1. LiMn2Ga (F-43m): r²SCAN formation enthalpy -0.2 eV/atom
2. SrRu2Te5 (Cmcm): r²SCAN formation enthalpy -0.5 eV/atom
3. PtGa2Te4 (P21/m): r²SCAN+rVV10 formation enthalpy -0.4 eV/atom
4. TaV2Mo2C3 (I4/mmm): PBEsol formation enthalpy -0.4 eV/atom
5. MnRhO2(SeO3) (P21/c): HSE06+D3 formation enthalpy -1.2 eV/atom
6. ordered Zr0.5Ti0.5O2 (C2/m): r²SCAN formation enthalpy -3.5 eV/atom; vs measured: Zr0.5Ti0.5O2 (alloy, Pbcn): formation enthalpy = -3.497 eV/atom (298 K, oxide-melt solution calorimetry)
7. LiRuO3 (R-3): r²SCAN formation enthalpy -1.5 eV/atom
8. PaFe4Ni8 (I4/mmm): r²SCAN formation enthalpy -0.2 eV/atom
9. WNF (P63cm): r²SCAN formation enthalpy -1.4 eV/atom
10. MnHfN2 (P3m1): r²SCAN+U formation enthalpy -1.3 eV/atom
11. SrNb (Pbcm): r²SCAN formation enthalpy 0.0 eV/atom
12. ThFeSi3 (I4mm): r²SCAN formation enthalpy -0.5 eV/atom
13. WMo2N6 (Cmcm): r²SCAN+rVV10 formation enthalpy -0.5 eV/atom
14. NdNi2SbO6 (Pnma): r²SCAN+U+rVV10 formation enthalpy -2.1 eV/atom
15. Al6ON3 (P3m1): r²SCAN formation enthalpy -1.4 eV/atom
16. ZnSnS (P3): r²SCAN+rVV10 formation enthalpy -0.6 eV/atom
17. AlMo4N5 (R-3m): r²SCAN formation enthalpy -0.7 eV/atom
18. CuGaGeP3 (P21/c): r²SCAN+rVV10 formation enthalpy -0.2 eV/atom
19. MgCdZnO3 (P61): r²SCAN formation enthalpy -1.9 eV/atom
20. Li6AlCl9 (P-31m): r²SCAN+rVV10 formation enthalpy -2.0 eV/atom
21. Hf2O3Se (P21/m): r²SCAN+rVV10 formation enthalpy -3.2 eV/atom
22. PtVSbS6 (P-1): r²SCAN+rVV10 formation enthalpy -0.6 eV/atom
23. Ba2CuO2(BO3) (C2/m): r²SCAN formation enthalpy -2.4 eV/atom
24. MnGe (P4/mmm): r²SCAN formation enthalpy 0.0 eV/atom